Within PBEsol, HfGeO4 (Cmmm) is found to have a B_0 of 220 GPa. Experiment gives HfGeO4 (I41/a) a bulk modulus of 242 GPa (high-pressure angle-dispersive powder X-ray diffraction).
Within PBEsol, Fe4RhCo3 (P4/mmm) is found to have a B_0 of 220 GPa.